Within r2SCAN+rVV10, InN (R3m) is found to have an E_f of -0.1 eV/atom. When InN (wurtzite, P63mc) is measured, the formation enthalpy is -21 kJ/mol, or -0.109 eV/atom (298 K).
ZnNiMn₃O₈ (R-3m) was studied in r2SCAN+U, where its E_f equals -1.7 eV/atom.
Within DFT-r2SCAN, CsRb₂SeF (Pna2₁) is found to have an E_f of -1.9 eV/atom.
Within DFT-r2SCAN, Mo6Os (C2/m) is found to have an E_f of 0.1 eV/atom.
Within r2SCAN+rVV10, BaScSbS (P4/nmm) is found to have an E_f of -1.7 eV/atom.
La7Ni16 (I-42m) was studied in DFT-r2SCAN, where its E_f equals -0.3 eV/atom.
Within r2SCAN+rVV10, Cd₂RuCl₆ (Pnnm) is found to have an E_f of -1.1 eV/atom.
Within DFT-r2SCAN, ScHf₄TaSi₄ (P4/mnc) is found to have an E_f of -0.8 eV/atom.
Within r2SCAN+rVV10, TaVO₄ (I4₁md) is found to have an E_f of -3.0 eV/atom.
Within r2SCAN+rVV10, KCa13Sb7 (P4/nmm) is found to have an E_f of -1.0 eV/atom.
LaCu₁₂Zn₅AlGe₅Se₂₄ (C2) was studied in DFT-HSE06, where its E_f equals -0.6 eV/atom.
BaPt₂O₄ (P-1) was studied in DFT-r2SCAN, where its E_f equals -1.4 eV/atom.
Within rev-vdW-DF2, NiRhAs (P4/nmm) is found to have an E_f of -0.4 eV/atom.
AlSb (P42/mnm) was studied in r2SCAN+rVV10, where its E_f equals -0.2 eV/atom. Experiment gives AlSb (F-43m) a formation enthalpy of -50.4 kJ/mol (298 K, tabulated standard enthalpy).
ordered TaTe₀.₅Se₁.₅ (P6₃/mmc) was studied in DFT-r2SCAN, where its E_f equals -0.8 eV/atom.
Within DFT-r2SCAN, Ba₅Nb₁₆O₂₅ (I4/mmm) is found to have an E_f of -2.7 eV/atom.
Within DFT-r2SCAN, K₄Mo₁₄N₂₁ (P-6) is found to have an E_f of -0.5 eV/atom.
Within DFT-r2SCAN, Th₂Tc₂FeCoSi₄ (Ibam) is found to have an E_f of -0.7 eV/atom.
CuAu (C2/m) was studied in DFT-r2SCAN, where its E_f equals 0.0 eV/atom. Experimentally, CuAu (phase not stated) has a formation enthalpy of -4.46 kcal/mol (298.15 K).
Hf₁₉Os₂₅Ga₁₁ (Fmm2) was studied in DFT-r2SCAN, where its E_f equals -0.6 eV/atom.
Ca₄As₂Se (R-3m) was studied in DFT-r2SCAN, where its E_f equals -1.6 eV/atom.
Ni₂SbTe₂ (P6₃/mmc) was studied in r2SCAN+rVV10, where its E_f equals -0.3 eV/atom.
KNaTh₂Mg₄P₄N₂ (P4mm) was studied in r2SCAN+rVV10, where its E_f equals -1.2 eV/atom.
Within DFT-r2SCAN, Ba₄GeSe₂ (I-42d) (without spin polarization) is found to have an E_f of -1.6 eV/atom.